First-principles data

crystal	space group	system	measured	functional	result
hafnium titanium niobium nitride (HfTiNb2N4)	P2/m, No. 10	+1% uniaxial deformation along [010]	-	PBEsol	lattice constant a 5.317 Å; lattice constant b 3.117 Å; lattice constant c 5.367 Å; density 9.278 g/cm³; mean distance to the nearest neighbour 2.162 Å; shortest distance from Nb to its first shell of neighbours 2.187 Å
scandium indium aluminum nitride (Sc2InAlN4)	P2/m, No. 10	+0.75% uniaxial deformation along [001]	-	PBE	lattice constant a 5.411 Å; lattice constant b 3.181 Å; lattice constant c 5.560 Å; density 5.310 g/cm³; mean distance to the nearest neighbour 2.205 Å; shortest distance from Sc to its first shell of neighbours 2.203 Å
lanthanum diantimonide	Cmce, No. 64	-	a = 6.335, b = 6.213, c = 18.55 Å (300 K, synchrotron powder X-ray diffraction, on the paper's own axes)	PBEsol	lattice constant a 6.323 Å; lattice constant b 6.205 Å; lattice constant c 18.04 Å; density 7.179 g/cm³; mean distance to the nearest neighbour 3.045 Å; shortest distance from Sb to its first shell of neighbours 2.844 Å
tetragonal spinel ZnV2O4	-	+2.4% uniaxial deformation along [110]	unstrained ZnV2O4 (I41/amd): a = 5.953, c = 8.374 Å (1.8 K, neutron powder diffraction); unstrained ZnV2O4 (spinel, Fd-3m): density = 5.16 g/cm³ (X-ray density)	PBE	lattice constant a 5.955 Å; lattice constant c 8.470 Å; density 5.117 g/cm³; mean distance to the nearest neighbour 1.985 Å; shortest distance from V to its first shell of neighbours 2.012 Å; longest distance from V to its first shell of neighbours 2.041 Å
lonsdaleite silicon	-	-	a = 3.8, c = 6.28 Å (δ-Si, α-La type, decompressed from β-Si); Si (Fd-3m): density = 2328 kg/m³ (300 K, n-type)	PBEsol	lattice constant a 3.830 Å; lattice constant c 6.332 Å; density 2.319 g/cm³; mean distance to the nearest neighbour 2.351 Å
IrNi3Ge2Si2	Pm	at 3 GPa	-	PBE	lattice constant a 5.359 Å; lattice constant b 3.395 Å; lattice constant c 5.883 Å; density 8.837 g/cm³; mean distance to the nearest neighbour 2.344 Å; mean distance from the Ir site to its 10 nearest neighbours 2.601 Å
intermetallic Ta2MoCo9	R-3m, No. 166	-1.6% uniaxial deformation along [0001]	-	PBEsol	lattice constant a 5.084 Å; lattice constant c 18.12 Å; density 12.13 g/cm³; mean distance to the nearest neighbour 2.444 Å; shortest distance from Mo to its first shell of neighbours 2.509 Å; longest distance from Mo to its first shell of neighbours 2.542 Å
Sb2SSeI2	P21/m, No. 11	-2.4% uniaxial deformation along [001]	-	PBE+D3(BJ)	lattice constant a 8.576 Å; lattice constant b 4.111 Å; lattice constant c 10.02 Å; density 5.723 g/cm³; mean distance to the nearest neighbour 2.760 Å; shortest distance from S to its first shell of neighbours 2.509 Å
Hf4Co7Ge6	Im-3m	at 5 GPa	-	PBEsol	lattice constant a 7.677 Å; density 11.47 g/cm³; mean distance to the nearest neighbour 2.461 Å; shortest distance from Co to its first shell of neighbours 2.379 Å; longest distance from Co to its first shell of neighbours 2.432 Å; change in volume -2.411 %
Ta10Ge3Si3	Fmm2, No. 42	+1% uniaxial deformation along [100]	-	r2SCAN	lattice constant a 9.396 Å; lattice constant b 11.94 Å; lattice constant c 9.279 Å; density 13.47 g/cm³; mean distance to the nearest neighbour 2.601 Å; shortest distance from Ta to its first shell of neighbours 2.561 Å
intermetallic AuAg3In	R3m, No. 160	+1.5% (0001) biaxial strain	-	r2SCAN	lattice constant a 3.068 Å; lattice constant c 34.73 Å; density 11.18 g/cm³; mean distance to the nearest neighbour 2.888 Å; shortest distance from Ag to its first shell of neighbours 2.861 Å; longest distance from Ag to its first shell of neighbours 3.068 Å
Mo4SeTe7	P3m1	-	-	rVV10	lattice constant a 3.567 Å; lattice constant c 28.17 Å; density 7.252 g/cm³; mean distance to the nearest neighbour 2.735 Å
GeSiCSn	Pmm2	at 1.5 GPa	-	PBEsol	lattice constant a 3.220 Å; lattice constant b 3.951 Å; lattice constant c 5.516 Å; density 5.477 g/cm³; mean distance to the nearest neighbour 2.102 Å; shortest distance from C to its first shell of neighbours 1.895 Å
kyawthuite (bismuth antimonate)	-	-1% (001) biaxial strain	BiSbO4 (C2/c): b = 4.889 Å (powder XRD, on the paper's own axes)	PBEsol	lattice constant a 11.88 Å; lattice constant b 4.887 Å; lattice constant c 5.543 Å; density 8.445 g/cm³; mean distance to the nearest neighbour 2.013 Å; shortest distance from Bi to its first shell of neighbours 2.170 Å
gold indium chloride (AuInCl4)	C2/m, No. 12	-	-	PBE+D3(BJ)	lattice constant a 11.75 Å; lattice constant b 3.799 Å; lattice constant c 7.054 Å; density 4.835 g/cm³; mean distance to the nearest neighbour 2.565 Å; β of the conventional cell 98.35 °
Pd3Bi2AlI2	I-4m2	-	-	PBE+D3(BJ)	lattice constant a 3.753 Å; lattice constant c 27.86 Å; density 8.618 g/cm³; mean distance to the nearest neighbour 2.834 Å; shortest distance from I to its first shell of neighbours 3.117 Å; longest distance from I to its first shell of neighbours 3.117 Å